According to PET-MAD-S 1.6 (machine-learned potential), the (1 0 0) face of HfO2 (Pca2_1, #29) (5.3 Å thick) has a surface formation energy of 1.41 J m⁻².
Measurements on Sb2Se3 (Pnma) find a volume of 26.92 Å³/atom (diffraction). At the SevenNet-0+D3(BJ) (machine-learned potential) level, rhombohedral Sb2Se3 shows a mean atomic volume of 26.3 Å3/atom.
According to PET-OMat-S (machine-learned potential), the (11-20) face of MgGeN2 (P3m1, #156) (4.9 Å thick) has a surface formation energy of 1.24 J m⁻².
At the DFT (PBEsol) level, a neutral Zr vacancy in HfZr (P-6m2) (36-atom cell, Zr-rich) shows an E_form of 2.18 eV.
At the DFT (PBE) level, the (11-20) face of HgZnSSe (R3m, #160) (4.1 Å thick) shows a VBM depth below vacuum of 5.79 eV.
Experimentally, MgSiN2 (Pna21) has a shear modulus of 113 GPa (powder) and a Young's modulus of 281 GPa (powder). According to PBE+D3(BJ), MgSiN2 (R3m, #160) has a polycrystalline shear modulus in the Voigt-Reuss-Hill approximation of 82.16 GPa, an isotropic Young's modulus in the Voigt–Reuss–Hill (VRH) scheme of 210.4 GPa, a C11 of 310.5 GPa, a C12 of 104.2 GPa, a C13 of 61.18 GPa and a C33 of 363.4 GPa.
At the DFT (PBE) level, the (001) surface of MnAu2 (I4/mmm) (17.2 Å film) shows a WF of 4.84 eV.
At the r2SCAN meta-GGA level, the (11-20) face of HfVN2 (P-6m2, #187) (8.8 Å thick) shows a WF of 3.93 eV.
At the MACE-MPA-0+D3(BJ) (machine-learned potential) level, Sb4Se3Te3 (Pm) shows a B0 of 37 GPa.
According to DFT (PBE), the (010) surface of In3Al2PAs4 (Cm) (8.4 Å film) has a theoretical E_gap of 1.27 eV.
At the DFT-LDA level, the (1 0 0) face of PtNi6 (C2/m, #12) (5.0 Å thick) shows an average DOS within approximately ±0.2 eV of the Fermi level of 1.772 states/eV per atom and a spin polarization near the Fermi level of -73.67 %.
According to PBE+D3(BJ), the (0 1 0) face of B2NAs (C2/m, #12) (6.6 Å thick) has a CBM depth below vacuum of 4.52 eV.
As measured, SnO2 (P42/mnm) has a formation enthalpy of -577.6 kJ/mol (298 K). According to DFT (PBE), alpha-PbO2-type SnO2 (Pbcn, #60) has a formation energy of -1.59 eV atom⁻¹.
At the WC level, V_Mo (q = 0) in WMoN2 (P3m1, #156) (36-atom supercell, referenced to the pure elements) (remark: doubtful: it includes the strain energy of another functional's geometry) shows an E_form of 2.01 eV.
At the r2SCAN meta-GGA level, Mg10Al3In (Cm, #8) shows an average DOS within approximately ±0.4 eV of the Fermi level of 0.348 states/eV per atom.
According to DFT (PBEsol), Sr_Mg (q = 0) in LiSr4Mg (I422, #97) (24-atom supercell, referenced to the pure elements) has an E_form of 0.69 eV.
At the DFT (PBEsol) level, Nb_Re in ReO3 (P6_322, #182) ((0001)-oriented, in-plane biaxial strain of +1.5%, 1 of 6 sites doped) shows an average DOS within approximately ±0.4 eV of the Fermi level of 0.251 states/eV per atom.
According to DFT (PBE), a (001)-oriented film of Fe2Co (approximately 12 Å thick, {110} in cubic notation) has a WF of 4.76 eV.
At the SevenNet-l3i5 (machine-learned potential) level, SnHfSi2O8 (P-1, #2) shows a polycrystalline shear modulus in the Voigt-Reuss-Hill approximation of 119.1 GPa, an isotropic Young's modulus in the Voigt–Reuss–Hill (VRH) scheme of 299.9 GPa, a maximum zone-centre phonon frequency ω_max of the modelled cell of 824.3 cm-1, an alloy formation enthalpy from the C2/m parent compounds SnSi3O8 and SnHf3O8 of 44.78 meV per atom, a Poisson's ratio (Voigt–Reuss–Hill average) of 0.259 and a polycrystalline longitudinal elastic wave velocity vl of 7.473 km/s.
At the DFT (PBEsol) level, Zr4AsP7 (Pm, #6) shows an average bond length from As to its 7 closest atoms of 2.660 Å and an average bond length from P to its 7 closest atoms of 2.680 Å.
According to PW91, In3PSb2 (Cm, #8) has a theoretical E_LUMO − E_HOMO of 0.000 eV.
At the DFT (PBEsol) level, TiNbSi4 (F222) shows a mean atomic volume of 14.1 Å3/atom.
At the LAK level, a two-dimensional (2D) nanosheet of In5GaTe6 shows a CBM depth below vacuum of 3.53 eV.
According to r2SCAN+rVV10, O_N (site 2 of 3) in Hf3Zr2N5 (C2/m, #12) (on 1 of 15 sublattice sites) has an average DOS within approximately ±0.4 eV of the Fermi level of 0.306 states/eV per atom.